Task: estimate the GFN1-xTB (tight binding) result for SnSi5C4Ge2 (space group P3m1).
Answer: computed VBM–CBM gap 0.00 eV

Task: estimate the GFN1-xTB (tight binding) result for Al5P4As (space group I-4) (at 1.5 GPa).
Answer: atomic volume 21.0 Å³ per atom

Q: What does r²SCAN+rVV10 give for Sr2ScSbO6 (space group I4/m)?
A: The CBM effective mass is 0.60 m_e.

Q: What does DFT (LDA) give for ordered Hf3Te0.5Se1.5 (space group Amm2)?
A: The N(E) within ~0.4 eV of EF is 0.449 states/eV per atom.

Q: What does DFT (PBEsol) give for Na2HOCl (space group P2_1/m) (remark: doubtful)?
A: The reciprocal of the direction-averaged inverse hole effective mass is 2.045 m_e.

Task: estimate the optPBE-vdW result for CaPtGe (space group Imm2).
Answer: N(E) within ~0.2 eV of EF 0.369 states/eV per atom

Task: estimate the DFT (LDA) result for Zr3In2Al (space group P4/mmm).
Answer: N(E) within ~0.2 eV of EF 0.764 states/eV per atom

Task: estimate the r²SCAN-L result for Ag3SF2 (space group C2/m).
Answer: computed VBM–CBM gap 0.00 eV

Q: What does PBEsol+SOC give for L12 TaRh3 (uniaxially strained by -3.6% along [110]) (remark: without LO-TO splitting)?
A: The maximum zone-center phonon frequency (no LO-TO splitting) is 270 cm⁻¹.

Q: What does hybrid DFT (HSE06) give for Y2Co2RhGe (space group C2/m)?
A: The N(E) within ~0.2 eV of EF is 0.523 states/eV per atom.

Q: What does PET-OMAD-S (machine-learned potential) give for D022 VNi3 (+1.5% biaxial strain parallel to (001))?
A: The lowest zone-centre optic mode frequency (negative when imaginary) is 212.6 cm⁻¹.

When unstrained PdTe2 (P-3m1) is measured, the band gap is 0 eV (a metal, no gap).
Task: estimate the hybrid DFT (HSE06) result for 1T-palladium ditelluride (uniaxially strained by -2.25% along [0001]).
Answer: computed VBM–CBM gap 0.00 eV

Task: estimate the PET-OMat-S (machine-learned potential) result for Ti2Co (space group I4/mcm) (remark: without LO-TO splitting).
Answer: maximum zone-center phonon frequency (no LO-TO splitting) 278 cm⁻¹

Task: estimate the LDA (VWN) result for Y2RuZn2 (space group I4/mmm) (using the Sc2RuZn2 cell parameters).
Answer: N(E) within ~0.2 eV of EF 0.422 states/eV per atom

Q: What does DFT (LDA) give for Ti3GaB (space group Pm-3m)?
A: The atomic volume is 14.5 Å³ per atom.

Q: What does DFT (LDA) give for CsCaBr2Cl (space group Cmmm)?
A: The reciprocal of the direction-averaged inverse hole effective mass is 1.283 m_e.